| compound | symmetry | theory | result | expt. |
|---|---|---|---|---|
| Ta3Nb4Co6 | R-3m, no. 166 | DFT (r2SCAN) | elastic constant C33 396.6 GPa; elastic constant C44 91.43 GPa; Poisson's ratio (Hill average) 0.291; longitudinal speed of sound in a polycrystal 5.789 km/s; transverse speed of sound in a polycrystal 3.145 km/s; elastic Debye temperature 432.7 K | - |
| scheelite-type SrMoO4 | I41/a | DFT-LDA | elastic constant C33 114.2 GPa; elastic constant C44 36.75 GPa; Poisson's ratio (Hill average) 0.314; longitudinal speed of sound in a polycrystal 5.175 km/s; transverse speed of sound in a polycrystal 2.697 km/s; elastic Debye temperature 374.2 K | C33 104 GPa (ultrasound velocities), C44 34.9 GPa (ultrasound velocities), Poisson's ratio 0.301 (Hill average from single-crystal elastic constants, ultrasonic pulse), longitudinal speed of sound 5.106 km/s (298 K, Hill average from single-crystal elastic constants, ultrasonic pulse), transverse speed of sound 2.712 km/s (Hill average from single-crystal elastic constants, ultrasonic pulse), Debye temperature 252 K (scheelite, from elastic constants) |
| Nb3Mo3AgAl | R3, no. 146 | DFT (PBEsol) | elastic constant C33 285.1 GPa; elastic constant C44 103.0 GPa; Poisson's ratio (Hill average) 0.329 | - |
| ScNb2Rh9 | P4/mmm | hybrid DFT (HSE06) | elastic constant C33 393.4 GPa; elastic constant C44 179.8 GPa; Poisson's ratio (Hill average) 0.252 | - |
| In4PAs3 | R-3m, no. 166 | DFT (PBEsol) | elastic constant C33 97.18 GPa; elastic constant C44 43.52 GPa; Poisson's ratio (Hill average) 0.329; longitudinal speed of sound in a polycrystal 4.086 km/s; transverse speed of sound in a polycrystal 2.062 km/s; elastic Debye temperature 245.7 K | - |
| Y4HfRh5 | P4/mmm, no. 123 | DFT (PBEsol) | elastic constant C33 169.1 GPa; elastic constant C44 42.76 GPa; Poisson's ratio (Hill average) 0.370; longitudinal speed of sound in a polycrystal 4.438 km/s; transverse speed of sound in a polycrystal 2.015 km/s; elastic Debye temperature 254.0 K | - |
| Ta6Nb | R-3, no. 148 | DFT (PBEsol) | elastic constant C33 299.1 GPa; elastic constant C44 63.35 GPa; Poisson's ratio (Hill average) 0.355; longitudinal speed of sound in a polycrystal 4.288 km/s; transverse speed of sound in a polycrystal 2.033 km/s; elastic Debye temperature 261.5 K | - |
| CaRuRhAs2 | I-4m2, no. 119 | DFT (PBEsol) | elastic constant C33 93.53 GPa; elastic constant C44 36.40 GPa; Poisson's ratio (Hill average) 0.290; longitudinal speed of sound in a polycrystal 4.663 km/s; transverse speed of sound in a polycrystal 2.534 km/s; elastic Debye temperature 322.8 K | - |
| WCoNi2Si5 | P3m1, no. 156 | DFT (PBEsol) | elastic constant C33 316.8 GPa; elastic constant C44 86.06 GPa; Poisson's ratio (Hill average) 0.302; longitudinal speed of sound in a polycrystal 6.533 km/s; transverse speed of sound in a polycrystal 3.479 km/s; elastic Debye temperature 488.7 K | - |
| Cs2RbAg3As2 | R-3m, no. 166 | DFT (PBEsol) | elastic constant C33 42.39 GPa; elastic constant C44 7.00 GPa; highest zone-centre vibration of the computed cell 233.8 cm⁻¹; energy of mixing from Cs3Ag3As2 and Rb3Ag3As2 in the R-3m structure 19.99 meV/atom; Poisson's ratio (Hill average) 0.367; longitudinal speed of sound in a polycrystal 2.359 km/s | - |
| CrRh5 | P-62m, no. 189 | DFT (PBEsol) | elastic constant C33 552.0 GPa; elastic constant C44 99.76 GPa; Poisson's ratio (Hill average) 0.307; longitudinal speed of sound in a polycrystal 6.290 km/s; transverse speed of sound in a polycrystal 3.319 km/s; elastic Debye temperature 468.2 K | - |
| MgLaZn | P-62m, no. 189 | DFT (PBEsol) | elastic constant C33 82.48 GPa; elastic constant C44 34.19 GPa; Poisson's ratio (Hill average) 0.293; longitudinal speed of sound in a polycrystal 3.866 km/s; transverse speed of sound in a polycrystal 2.091 km/s; elastic Debye temperature 240.2 K | - |